Computed values

crystal & space group & experimental value & functional & V/N [A^3/atom] \\
\hline
YRh & Cmcm & YRh (Pm-3m): volume = 19.77 Å³/atom (diffraction) & GGA-PBE & 21.4 \\
Nb2Sn5 & P-1 & - & r²SCAN & 23.1 \\
BaSr3Al8 & P4mm & - & r²SCAN & 27.1 \\
luzonite Ga3AlAs4 & P-43m & - & r²SCAN+rVV10 & 22.6 \\
Ca2Pd3Ge & R-3m & - & r²SCAN & 18.7 \\
Al1 Ge1 O5 Y1 & Pbam, No. 55 & - & r²SCAN & 10.6 \\
Ge1 Mg1 O6 Te1 & P-31c, No. 163 & - & r²SCAN+rVV10 & 10.7 \\
Ca1 Cu2 & Imma, No. 74 & - & r²SCAN & 18.2 \\
Au1 Se2 Y1 & Pnma, No. 62 & - & r²SCAN+rVV10 & 26.4 \\
AlB2-type YB2 & - & volume = 12.12 Å³/atom (diffraction) & GGA-PBE & 12.1 \\
Mg1 N2 Nb1 & I41/amd, No. 141 & - & r²SCAN & 10.2 \\
TlICl & I4/mmm & - & r²SCAN+rVV10 & 35.7 \\
ScIrB4 & Cmmm & - & r²SCAN & 9.6 \\
H4 Mg1 Sr1 & Cmc21, No. 36 & - & rev-vdW-DF2 & 12.3 \\
O5 Ra2 Sc2 & Ima2, No. 46 & - & r²SCAN & 16.9 \\
C2 N1 Ta6 & P-31m, No. 162 & - & r²SCAN & 13.6 \\
O3-type NaCoO2 & - & - & r²SCAN+rVV10 & 9.2 \\
S3 Sn1 Sr1 & Pnma, No. 62 & - & r²SCAN & 23.0 \\
Cu4 K1 Se3 & P4/mmm, No. 123 & - & GGA-PBE & 20.1 \\
cubic spinel ZnIn2S4 & - & volume = 21.21 Å³/atom (diffraction) & r²SCAN+rVV10 & 21.3 \\
Bi1 Cl1 S1 & P21/m, No. 11 & Bi1 Cl1 S1 (Pnma): volume = 25.33 Å³/atom (diffraction) & r²SCAN+rVV10 & 26.2 \\
γ-Nb4N3 & - & - & GGA-PBE & 12.0 \\
Ca1 Ge2 La2 Pt1 & C2/m, No. 12 & - & r²SCAN & 26.1 \\
Ag1 Mg1 Pt8 & C2/m, No. 12 & - & GGA-PBE & 15.8 \\